Computed values

In experiments on C6H8N2 (P21/c), the volume is 9.55 Å³/atom (294 K, diffraction). SevenNet-0+D3(BJ) (machine-learned potential) predicts that C6H8N2 [P21/c] has a volume of 8 Å³ per atom.

SevenNet-0 (machine-learned potential) predicts that the Mo-Co compound Mo<sub>2</sub>Co [I4/mcm] (-1.5% uniaxial strain along [110]) has a volume of 14 Å³ per atom.

Experimentally, Zn3P2O8 (C2/c) has a volume of 12.80 Å³/atom (diffraction). HSE06 gives Zn3P2O8 [P-1] a volume of 11 Å³ per atom.

rVV10 predicts that CH<sub>4</sub>N<sub>2</sub>Te [P2<sub>1</sub>/c] has a volume of 15 Å³ per atom.

TM predicts that the Fe-Ir-Mn-Ga compound FeIrMnGa [F-43m] has a volume of 13 Å³ per atom.

PBEsol gives the Ti-Ta-Fe compound TiTa<sub>4</sub>Fe<sub>5</sub> [P4/mmm] a volume of 14 Å³ per atom.

TM predicts that Al<sub>3</sub>SbAs<sub>2</sub> [P-3m1] (P3m1 order with 17% unlike pairs) has a volume of 19 Å³ per atom.

PBEsol gives Pd<sub>3</sub>AgSn<sub>2</sub>Sb<sub>6</sub> (palladium silver tin antimonide) [R-3] a volume of 23 Å³ per atom.

r2SCAN gives the Fe-Pt-Cu-Ni compound Fe<sub>2</sub>PtCu<sub>2</sub>Ni<sub>2</sub> [C2/m] a volume of 12 Å³ per atom.

r2SCAN gives stannite-type Cu<sub>2</sub>CdSiTe<sub>4</sub> a volume of 28 Å³ per atom.

HISS predicts that Ni7Pd9 [I4/mmm] (remark: doubtful: it relaxed to a cell whose proportions differ from the given one's by over 8%) has a volume of 14 Å³ per atom.

PET-MAD-S 1.6 (machine-learned potential) gives Pb3HgTe4 [R-3m] a volume of 33 Å³ per atom.

r2SCAN gives Y<sub>2</sub>Ru<sub>6</sub>Al<sub>3</sub>B (yttrium ruthenium aluminum boride) [P-6m2] a volume of 16 Å³ per atom.

When Li2HfF6 (P-31m) is measured, the volume is 11.06 Å³/atom (293 K, diffraction). PBEsol gives Li<sub>2</sub>HfF<sub>6</sub> (lithium hafnium fluoride) [P-31m] a volume of 11 Å³ per atom.

Measurements on unstrained CrN (Fm-3m) find a volume of 8.92 Å³/atom (diffraction). PBEsol gives CrN [I4/mmm] (-1% uniaxial strain along [100]) a volume of 8 Å³ per atom.

PBEsol predicts that Nb<sub>2</sub>SiC [P6<sub>3</sub>/mmc] has a volume of 14 Å³ per atom.

PBEsol predicts that Mo<sub>6</sub>InSi (molybdenum indium silicide) [P4/mmm] has a volume of 15 Å³ per atom.

r2SCAN predicts that CsAlTe<sub>2</sub> (cesium aluminum telluride) [C2/c] has a volume of 42 Å³ per atom.

r2SCAN gives K<sub>2</sub>HgSe<sub>2</sub> (potassium mercury selenide) [C2/m] a volume of 37 Å³ per atom.

MACE-MPA-0 (machine-learned potential) gives CaPbAl2O5 [Cm] a volume of 12 Å³ per atom.

PBEsol gives SrWO<sub>4</sub> (strontium tungsten oxide) [P2/c] (-1.5% uniaxial strain along [001]) a volume of 14 Å³ per atom.

r2SCAN gives the Ag-In-Bi compound Ag<sub>2</sub>InBi<sub>3</sub> [Amm2] a volume of 27 Å³ per atom.

N12 gives Zr<sub>3</sub>SnN (zirconium tin nitride) [Cmcm] a volume of 18 Å³ per atom.

Experiment gives unstrained Ca3SiO (Pnma) a volume of 20.98 Å³/atom (diffraction). r2SCAN gives Ca3SiO [Pnma] (+0.5% biaxial strain in the (010) plane) a volume of 21 Å³ per atom.

PET-OMat-S (machine-learned potential) gives the Ti-Mn-Pd compound Ti<sub>3</sub>MnPd<sub>4</sub> [P4/mmm] (-0.8% biaxial strain in the (001) plane) a volume of 15 Å³ per atom.

PET-OMAD-S (machine-learned potential) predicts that CuSiP<sub>2</sub> [I-42d] has a volume of 17 Å³ per atom.

SOGGA gives ordered Mg<sub>0.5</sub>Zn<sub>0.5</sub>LaAl [Immm] a volume of 24 Å³ per atom.

BEEF-vdW gives the Au-Co-Sn compound Au<sub>2</sub>CoSn [F-43m] a volume of 18 Å³ per atom.

Experimentally, LuNiO3 (P21/c) has a volume of 10.31 Å³/atom (diffraction). PBEsol gives orthorhombic LuNiO<sub>3</sub> a volume of 10 Å³ per atom.

PBEsol gives the W-Ni-Ag-Au compound W<sub>2</sub>Ni<sub>2</sub>AgAu [Imma] a volume of 14 Å³ per atom.

r2SCAN predicts that Cr<sub>2</sub>TiNbN<sub>4</sub> (chromium titanium niobium nitride) [Cm] has a volume of 10 Å³ per atom.

SevenNet-0+D3(BJ) (machine-learned potential) gives Ga<sub>4</sub>Al<sub>3</sub>As<sub>7</sub> (gallium aluminum arsenide) [P1] a volume of 23 Å³ per atom.